## CdHg5Se6 (Pm)
PET-OMat-S (machine-learned potential) results
arithmetic mean of the Voigt and Reuss shear moduli: 14.54 GPa
E<sub>VRH</sub>: 39.00 GPa
Poisson's ratio (Voigt–Reuss–Hill average): 0.341
longitudinal sound velocity v<sub>l</sub> (polycrystalline): 2.901 km/s
polycrystalline transverse sound velocity: 1.424 km/s
Debye temperature derived from elastic moduli: 152.1 K

## rock-salt HfN (Fm-3m)
DFT-PBEsol results
density of states within about 0.2 eV of the Fermi energy: 0.299 states/eV per atom
average electron speed at the Fermi level: 10.98 10⁵ m/s
arithmetic mean of the Voigt and Reuss shear moduli: 173.0 GPa
C<sub>12</sub>: 112.9 GPa
C<sub>44</sub>: 127.0 GPa
polycrystalline transverse sound velocity: 3.500 km/s
experiment: shear modulus 202 GPa (cubic), C12 119 GPa (rock salt), C44 150 GPa (295 K, neutron scattering)

## RuHfSr<sub>2</sub>O<sub>6</sub> (C2/m, monoclinic), -1% biaxial strain in the (100) plane
DFT-PBEsol results
unit-cell parameter a: 9.753 Å
lattice parameter b: 5.570 Å
c-axis length: 5.616 Å
mass per unit volume: 7.323 g/cm^3
mean nearest-neighbour distance: 2.083 Å
shortest O–neighbor distance in the first coordination shell: 1.956 Å

## La<sub>2</sub>BeSb<sub>2</sub>Te (P-6m2, hexagonal)
DFT-r2SCAN results
conduction-band effective mass: 0.58 m0